Calculated properties

PBEsol, at 300 K with vibrations, on the crystal relaxed again in that run on AlTi4N3 in P63/mmc finished: mean atomic volume = 11.2 A^3/atom [lab value: volume 11.33 Å³/atom (diffraction)]
vdW-DF-cx run on hemimorphite (Zn4Si2O7(OH)2·H2O) finished: mean atomic volume = 11.6 A^3/atom [lab value: volume 11.53 Å³/atom (diffraction)]